First-principles data

| compound | space group | system | observed | method | remark | result |
|---|---|---|---|---|---|---|
| F3Lu | P-3c1, No. 165 | - | - | DFT (PBE) | - | computed min. direct gap 7.338 eV |
| Ga3PSb2(010) surface | Imm2, No. 44 | t_film = 19.0 Å | - | DFT (PBEsol) | - | ionisation energy 4.57 eV |
| MgCdO2 | P4/mmm | - | - | MACE-MPA-0 (machine-learned potential) | - | maximum zone-centre phonon frequency ω_max of the modelled cell 473.9 1/cm; E_mix (ref. CdO and MgO, both Fm-3m) 135.3 meV per atom |
| WMoSe2Te2 | P3m1 | P substituting for Se (next to 3 W), 12.5% P | - | rev-vdW-DF2 | - | computed largest gap near EF 0.206 eV |
| karrooite (MgO5Ti2) | Cmcm, No. 63 | (001) facet, t_film = 10.1 Å | - | DFT-LDA | - | ionisation energy 6.42 eV |
| Co2NiSi6 | Immm | (110) surface, 12.2 Å film | - | DFT-LDA | - | WF 5.13 eV |
| CNZr2(11-20) surface | R-3m, No. 166 | t_film = 6.5 Å | - | DFT (PBEsol) | - | WF 3.30 eV |
| Bi3Sb3Se4Te5 | P1, No. 1 | As-for-Se substitution (next to 3 Bi), substitution level 1/8 | - | SevenNet-0+D3(BJ) (machine-learned potential) | - | substitution energy 0.93 eV |
| GeSi3 | P3m1 | neutral Si vacancy (site 4 of 9), 48-atom cell, Si-rich | - | r2SCAN+rVV10 | doubtful: it includes the strain energy of another functional's geometry | ΔEf 2.97 eV |
| CaMgC4 | Cm | (010) surface, 7.4 Å film | - | DFT (PBE) | - | electron affinity 3.19 eV |
| La2ScTl9 | P-3m1, No. 164 | - | - | DFT (PBEsol) | - | lattice parameter a 6.725 angstrom; cell parameter along the c axis 8.100 angstrom; density ρ 11.31 g/cc; mean nearest-neighbour distance 3.260 angstrom; average bond length from La to its 12 closest atoms 3.371 angstrom |
| Ge3Si3N8 | P-6 | B substituting for Si, 1 in 6 | - | DFT (PBE) | - | substitution energy 2.73 eV |
| MoW | - | slab model of the (100) surface, about 8 Å thick, with tantalum in place of the outermost molybdenum | - | DFT (PBEsol) | - | computed bandgap 0.00 eV |
| ullmannite NiSSb(001) surface | - | t_film = 8.8 Å | - | r2SCAN meta-GGA | - | WF 4.70 eV |
| Tl2O | - | neutral O vacancy in a sheet, 36-atom cell | - | DFT-LDA | - | WF 4.09 eV |
| C3Hf4N | R-3m, No. 166 | B-for-C substitution (site 2 of 2), substitution level 1/12 | - | DFT (PBE) | doubtful: it includes the strain energy of another functional's geometry | substitution energy 1.01 eV |
| GePt4Si(100) surface | C2/m, No. 12 | t_film = 13.3 Å | - | r2SCAN+SOC | doubtful: it includes the strain energy of another functional's geometry | specific surface energy 1.28 J m⁻² |
| TiNbRu4Al2 | R-3m | neutral Nb-on-Al antisite, 32-atom cell | - | r2SCAN+SOC | doubtful | D(E) averaged from about 0.4 eV below to about 0.4 eV above EF 0.277 states/eV per atom |
| GaAl3N4 | Pm | - | - | DFT (PBEsol) | - | lattice parameter a 5.043 angstrom; b-axis length 3.130 angstrom; cell parameter along the c axis 5.417 angstrom |
| GeNi2Si(001) surface | P21, No. 4 | t_film = 4.6 Å | - | PET-OMat-S (machine-learned potential) | - | specific surface energy 0.65 J m⁻² |
| CGe2Si3(100) surface | I-4m2, No. 119 | t_film = 5.4 Å | - | DFT (PBEsol) | - | WF 4.98 eV |
| Cs2PSTi | P2/m, No. 10 | Se-for-P substitution, substitution level 1/5 | - | r2SCAN meta-GGA | - | D(E) averaged from about 0.4 eV below to about 0.4 eV above EF 0.564 states/eV per atom; spin polarization near EF 38.76 %; total magnetic moment per cell 7.594 Bohr magnetons; highest spin moment of any atom 1.105 Bohr magnetons |
| B1 SSr | - | - | band gap 4.1 eV | PBE0@PBE | - | computed bandgap 4.26 eV |
| AsCoLi(100) surface | P4/nmm, No. 129 | t_film = 9.4 Å | - | DFT (PBE) | - | WF 4.19 eV |
| delafossite CoO2Pd(11-20) surface | R-3m, No. 166 | t_film = 4.3 Å | - | DFT (PBE) | - | D(E) averaged from about 0.2 eV below to about 0.2 eV above EF 0.893 states/eV per atom |
| CsCl-type RuSi | Pm-3m | - | - | PET-OMAD-S (machine-learned potential) | - | mean atomic volume 12.3 A^3/atom |
| ScGa2AlO6 | R3 | Si substituting for Ga (site 2 of 2), 1 in 8 | - | PET-OMat-S (machine-learned potential) | - | substitution energy -0.90 eV |
| delta-GaSe | P63mc, No. 186 | nanosheet, 3 layers thick | GaSe (P63mc): band gap 2.3 eV (film, 3 layers, 77 K, scanning tunnelling spectroscopy) | HSE06@PBE | - | computed min. direct gap 1.994 eV |
| LaOSbZn(100) surface | P4/nmm, No. 129 | t_film = 6.3 Å | - | HSEsol | doubtful: the step to a band edge, which was taken from another method's bands, may not hold here | computed bandgap 0.67 eV |
| AsGa3In2Sb4 | Cm, No. 8 | - | - | PET-OMat-S (machine-learned potential) | - | G_VRH 24.22 GPa; polycrystalline Young's modulus (Hill) 61.08 GPa; maximum zone-centre phonon frequency ω_max of the modelled cell 222.3 1/cm; νH 0.261; Vickers hardness HV from an empirical formula 3.657 GPa; longitudinal sound speed in the polycrystalline material 3.745 km/s |
| Mo3Se5Te | - | nanosheet | - | SCAN | doubtful | ionisation energy 5.58 eV |
| GeO4Si(100) surface | Pmn21, No. 31 | t_film = 8.3 Å | - | PBE+D3(BJ) | - | ionisation energy 6.87 eV |